First-principles data

Formula	Symmetry	Case	Functional	Result	experimental value
MgCdZnS3	P3m1	-3.6% biaxial strain in the (0001) plane	r2SCAN	a-axis lattice constant 3.835 Å; c-axis lattice parameter 10.10 Å; crystal density 3.850 g/cm³; average nearest-neighbor distance ⟨d<sub>NN</sub>⟩ 2.382 Å; smallest first-neighbour distance of cadmium 2.492 Å; longest center-to-vertex distance in the Cd coordination polyhedron 2.514 Å	-
cubic Au<sub>2</sub>Si	#225	-	r2SCAN	a-axis lattice constant 5.985 Å; crystal density 13.08 g/cm³; average nearest-neighbor distance ⟨d<sub>NN</sub>⟩ 2.591 Å; closest interatomic contact involving gold 2.591 Å	-
monoclinic AgAsCO	#11	-	rVV10	a-axis lattice constant 4.661 Å; lattice parameter b 5.878 Å; c-axis lattice parameter 6.337 Å; crystal density 4.118 g/cm³; average nearest-neighbor distance ⟨d<sub>NN</sub>⟩ 1.693 Å; conventional unit-cell parameter β 101.7 °	-
AlInGa2As3Sb	Amm2	+1.5% biaxial strain in the (001) plane	r2SCAN	a-axis lattice constant 4.220 Å; lattice parameter b 8.492 Å; c-axis lattice parameter 11.67 Å; crystal density 4.986 g/cm³; average nearest-neighbor distance ⟨d<sub>NN</sub>⟩ 2.543 Å; smallest first-neighbour distance of indium 2.605 Å	-
tetragonal Bi<sub>2</sub>O<sub>2</sub>Se	#139	uniaxially strained by +1% along [001]	PBEsol	a-axis lattice constant 3.867 Å; c-axis lattice parameter 12.27 Å; crystal density 9.576 g/cm³; average nearest-neighbor distance ⟨d<sub>NN</sub>⟩ 2.507 Å; smallest first-neighbour distance of selenium 3.269 Å; longest center-to-vertex distance in the Se coordination polyhedron 3.867 Å	unstrained Bi2O2Se (body-centred tetragonal layered, I4/mmm): a = 3.89 Å (X-ray diffraction)
triclinic LaSeO<sub>3</sub>F	#2	uniaxially strained by -1.5% along [001]	r2SCAN	a-axis lattice constant 4.698 Å; lattice parameter b 6.828 Å; c-axis lattice parameter 7.293 Å; crystal density 4.092 g/cm³; average nearest-neighbor distance ⟨d<sub>NN</sub>⟩ 1.911 Å; smallest first-neighbour distance of fluorine 2.347 Å	-
orthorhombic NaCuSe	#63	pressure: 2 GPa	r2SCAN	a-axis lattice constant 5.795 Å; lattice parameter b 7.340 Å; c-axis lattice parameter 5.718 Å; crystal density 4.519 g/cm³; average nearest-neighbor distance ⟨d<sub>NN</sub>⟩ 2.496 Å; smallest first-neighbour distance of selenium 2.265 Å	-
orthorhombic Si<sub>2</sub>Te	#63	-	r²SCAN+rVV10	a-axis lattice constant 3.976 Å; lattice parameter b 20.38 Å; c-axis lattice parameter 3.832 Å; crystal density 3.932 g/cm³; average nearest-neighbor distance ⟨d<sub>NN</sub>⟩ 2.418 Å; smallest first-neighbour distance of tellurium 2.527 Å	-
orthorhombic InGa<sub>3</sub>AsBi<sub>3</sub>	#38	(001) in-plane biaxial strain of +0.5%	r2SCAN	a-axis lattice constant 4.473 Å; lattice parameter b 8.929 Å; c-axis lattice parameter 12.51 Å; crystal density 6.819 g/cm³; average nearest-neighbor distance ⟨d<sub>NN</sub>⟩ 2.634 Å; smallest first-neighbour distance of gallium 2.512 Å	-
orthorhombic Ti<sub>3</sub>C	#71	-	r2SCAN	a-axis lattice constant 3.082 Å; lattice parameter b 4.173 Å; c-axis lattice parameter 9.081 Å; crystal density 4.426 g/cm³; average nearest-neighbor distance ⟨d<sub>NN</sub>⟩ 2.093 Å	-
trigonal BaSi<sub>2</sub>	#164	pressure: 4 GPa	r2SCAN	a-axis lattice constant 3.991 Å; c-axis lattice parameter 5.199 Å; crystal density 4.480 g/cm³; average nearest-neighbor distance ⟨d<sub>NN</sub>⟩ 2.673 Å; smallest first-neighbour distance of barium 3.255 Å; longest center-to-vertex distance in the Ba coordination polyhedron 3.255 Å	BaSi2 (P-3m1) at ambient pressure: a = 4.065, c = 5.347 Å (polycrystal, powder XRD); BaSi2 (high-pressure form, EuGe2 type, P-3m1): density = 4.26 g/cm³
Ag2O3	Fdd2	-1% biaxial strain in the (100) plane	HSE06	a-axis lattice constant 10.50 Å; lattice parameter b 12.61 Å; c-axis lattice parameter 3.780 Å; crystal density 6.998 g/cm³; average nearest-neighbor distance ⟨d<sub>NN</sub>⟩ 1.956 Å; smallest first-neighbour distance of silver 1.936 Å	Ag2O3 (Fdd2): a = 10.49, b = 12.869, c = 3.664 Å (diffraction, on the paper's own axes); unstrained Ag2O3 (Fdd2): density = 7.084 g/cm³